| formula | symmetry | case | theory | remark | result | experiment |
|---|---|---|---|---|---|---|
| trigonal Mo-Ir-Cu-Al compound Mo3IrCuAl3 | No. 156 | +1% biaxial strain in the (0001) plane | PBEsol | - | cell volume per atom 15.6 Å^3/atom | - |
| hcp Ag | - | - | PW91 | - | mean density of states in a window of roughly ±0.2 eV centred on EF 0.287 states/eV per atom | - |
| orthorhombic zirconium titanium indium carbide (Zr3Ti3In2C2) | No. 47 | - | SevenNet-l3i5 (machine-learned potential) | - | formation enthalpy -0.60 eV/atom | - |
| tetragonal zirconium niobium nitride (Zr2NbN3) | No. 139 | +1.5% uniaxial strain along [001] | vdW-DF2 | - | mean density of states in a window of roughly ±0.2 eV centred on EF 0.409 states/eV per atom | - |
| cubic HAuO2 | No. 205 | - | PBEsol | - | mean density of states in a window of roughly ±0.4 eV centred on EF 0.335 states/eV per atom | - |
| ilmenite NaSbO3 | No. 148 | -0.5% biaxial strain in the (0001) plane | PBEsol | - | unit-cell edge length a 5.308 angstrom; lattice constant c 16.07 angstrom; D_calc 4.897 g cm⁻³; average distance from each atom to its closest neighbor 2.058 angstrom; shortest Sb–X distance (X in the first shell) 1.995 angstrom; maximum first-shell Sb–neighbour separation r_max 2.025 angstrom | unstrained NaSbO3 (R-3): a = 5.301, c = 15.932 Å (diffraction); unstrained NaSbO3 (brizziite, R-3): density 4.95 g/cm³ (calculated from X-ray cell) |
| tetragonal GeSiS4 | No. 82 | +1% biaxial strain in the (001) plane | PBEsol | - | cell volume per atom 22.7 Å^3/atom | - |
| fluorite TiO2 | No. 225 | - | GW (G0W0@PBE) | - | calculated electronic band gap 2.20 eV | TiO2 (anatase, I41/amd): band gap 3.2 eV (bulk value) |
| tetragonal Fe-Co-Pd compound Fe4Co3Pd | No. 123 | - | PBEsol | - | total magnetic moment per atom 2.06 μB per atom | - |
| orthorhombic vanadium niobium oxide (VNbO4) | No. 65 | - | PBEsol | - | cell volume per atom 10.8 Å^3/atom | - |
| tetragonal lutetium scandium aluminum oxide (Lu2ScAlO6) | No. 87 | at 16 GPa | mBJ | - | calculated electronic band gap 5.53 eV | - |
| cubic lithium sulfide (Li2S) | No. 225 | on the lattice of Li2Se | PBE+D3 | - | lowest zone-center optical phonon frequency (negative if imaginary) 261.5 cm-1 | - |
| trigonal In2GaAs2Sb | No. 164 | -0.8% biaxial strain in the (0001) plane | WC | - | mean density of states in a window of roughly ±0.2 eV centred on EF 0.491 states/eV per atom | - |
| WMoSe2Te2 | P3m1 | -1.5% biaxial strain in the (0001) plane, other dimensions held | HSE06 | doubtful: the k-points may have missed a band edge, or a crossing of bands | calculated electronic band gap 1.03 eV | - |
| trigonal Hg3SeTe2 | No. 156 | -3.6% uniaxial strain along [0001] | HSE06 | - | calculated electronic band gap 0.16 eV | - |
| BiSbTe3 | - | sheet, +0.75% biaxial strain in its plane | HSE06@PBE | - | ionization energy 5.36 eV | - |
| monoclinic hafnium titanium oxide (HfTiO4) | No. 4 | +1% uniaxial strain along [100] | PBE | - | E(ε) − E(0) 0.695 meV atom⁻¹; uniaxial tensile stress (negative in compression) 2.318 GPa | - |
| B1 GeC | - | -3% biaxial strain in the (001) plane | LDA | - | calculated electronic band gap 0.00 eV | - |
| rhombohedral Mg2AsBr | No. 160 | at 2 GPa | HSE06@PBE | - | calculated minimum vertical band gap 0.876 eV | - |
| Li2SnWS6 | R3 | - | PBEsol | - | electron band mass 0.28 m0 | - |
| aphthitalite (K3NaS2O8) | - | -1.2% biaxial strain in the (10-10) plane | rSCAN | doubtful | directional harmonic mean hole mass ⟨1/mh*⟩⁻¹ 5.294 m0 | - |
| CrN | I4/mmm | +1% biaxial strain in the (001) plane | PBEsol | - | unit-cell edge length a 2.913 angstrom; lattice constant c 4.048 angstrom; D_calc 6.381 g cm⁻³; average distance from each atom to its closest neighbor 2.024 angstrom; shortest Cr–X distance (X in the first shell) 2.024 angstrom; maximum first-shell Cr–neighbour separation r_max 2.060 angstrom | unstrained CrN (cubic, Fm-3m): density 6.141 g/cm³ (X-ray density) |
| orthorhombic cesium lead iodide (CsPbI3) | No. 62 | - | PW91 | - | formation enthalpy -1.37 eV/atom | formation enthalpy -538.9 kJ/mol, or -1.117 eV/atom (solution calorimetry in DMSO) |
| Si2GeSn | P-6m2 | - | optB88-vdW | - | mean density of states in a window of roughly ±0.2 eV centred on EF 0.121 states/eV per atom | - |